r2SCAN meta-GGA run on Rb3Ag2HP4O14 (space group P-1) finished: V/N = 15.5 Å^3/atom
r2SCAN meta-GGA run on YPtZnAl2 (space group I4mm) finished: V/N = 18.4 Å^3/atom
r2SCAN+rVV10 run on BaGeS2 (space group Pmc2_1) finished: V/N = 26.0 Å^3/atom
r2SCAN meta-GGA run on Sr2IrAuC (space group P4/mmm) finished: V/N = 23.1 Å^3/atom
r2SCAN meta-GGA run on Cu3RhF9 (space group Cc) finished: V/N = 12.6 Å^3/atom
r2SCAN+rVV10 run on Cs2NaRhI6 (space group Fm-3m) finished: V/N = 38.7 Å^3/atom
r2SCAN meta-GGA run on CdZn2F6 (space group C2/m) finished: V/N = 13.3 Å^3/atom
r2SCAN meta-GGA run on La3Rh4In4 (space group Immm) finished: V/N = 22.5 Å^3/atom
r2SCAN+rVV10 run on RbAgS3 (space group C2/c) finished: V/N = 25.9 Å^3/atom
r2SCAN+rVV10 run on Cs3Tl2NpSe6 (space group C2/m) finished: V/N = 32.9 Å^3/atom
r2SCAN meta-GGA run on Ti6Ge2Sb (space group P-62m) finished: V/N = 17.2 Å^3/atom
r2SCAN+rVV10 run on Ba2CeSnS6 (space group P2_1/c) finished: V/N = 26.4 Å^3/atom
r2SCAN+U run on Ba2FeSnO6 (space group P4/mmm) finished: V/N = 13.3 Å^3/atom
r2SCAN meta-GGA run on Sr3Ca3Ga4 (space group Amm2) finished: V/N = 31.7 Å^3/atom
r2SCAN meta-GGA run on MgTiCo4 (space group F-43m) finished: V/N = 12.8 Å^3/atom
r2SCAN+rVV10 run on K2LaUS4 (space group P2/m) finished: V/N = 27.9 Å^3/atom
r2SCAN+rVV10 run on C6H8Cl2N4 (space group C2/c) finished: V/N = 10.8 Å^3/atom
r2SCAN meta-GGA run on Er2AlSi2 (space group Immm) finished: V/N = 19.6 Å^3/atom [experiment: volume 19.56 Å³/atom (diffraction)]
r2SCAN meta-GGA run on Ag6ZnSn (space group P-1) finished: V/N = 18.4 Å^3/atom
r2SCAN+rVV10 run on Cs3P2 (space group C2/c) finished: V/N = 37.3 Å^3/atom
r2SCAN meta-GGA run on Nd2Mn3Cu9P7 (space group P-6) finished: V/N = 14.5 Å^3/atom [experiment: volume 14.72 Å³/atom (173 K, diffraction)]
r2SCAN meta-GGA run on Hf6MoFe5 (space group Cmmm) finished: V/N = 16.0 Å^3/atom
r2SCAN+U+rVV10 run on KMn2PdBr8 (space group P-1) finished: V/N = 29.0 Å^3/atom
r2SCAN+rVV10 run on Rb2ReI2Cl4 (space group C2/m) finished: V/N = 31.8 Å^3/atom
r2SCAN meta-GGA run on W2Rh3B5 (space group Imm2) finished: V/N = 10.5 Å^3/atom
r2SCAN meta-GGA run on Ge2ON2 (space group Cmc21) finished: V/N = 13.1 Å^3/atom [experiment: volume 13.68 Å³/atom (diffraction)]
r2SCAN meta-GGA run on SrCa2BN3 (space group P4/mmm) finished: V/N = 15.8 Å^3/atom
r2SCAN+U run on Rb2PbNiF6 (space group Fm-3m) finished: V/N = 17.2 Å^3/atom
r2SCAN+rVV10 run on C9H14N2O7 (space group P2_1) finished: V/N = 8.4 Å^3/atom
r2SCAN meta-GGA run on NiTeSe (space group Pmn2_1) finished: V/N = 21.1 Å^3/atom
r2SCAN meta-GGA run on Rb2CdSnO4 (space group I-4) finished: V/N = 19.4 Å^3/atom
r2SCAN meta-GGA run on Y7Sn3C2 (space group I4/mmm) finished: V/N = 25.0 Å^3/atom